r2SCAN meta-GGA gives La3KCs2Te3Se3 in P1, no. 1 a heat of formation of -1.92 eV atom⁻¹. SCAN+rVV10 predicts that InSc3O4Cl2Br2 in Fmm2, no. 42 (remark: doubtful) has a directionally averaged hole effective mass (harmonic mean) of 1.641 mₑ. Experiment gives NiO (Fm-3m) a volume of 9.08 Å³/atom (diffraction). DFT-LDA gives NiO in R-3m a V/N of 8.4 Å³/atom. r2SCAN meta-GGA predicts that ordered Cs0.5Na0.5TaO3 in Fm-3m, no. 225 (remark: doubtful) has a directionally averaged hole effective mass (harmonic mean) of 1.522 mₑ.